Benchmark for β-Zn2(SeO3)Cl2

Volume: calculated: r²SCAN+D4 18.34 Å³/atom; r²SCAN+rVV10 18.14 Å³/atom | lab: 18.55 Å³/atom (123 K, diffraction)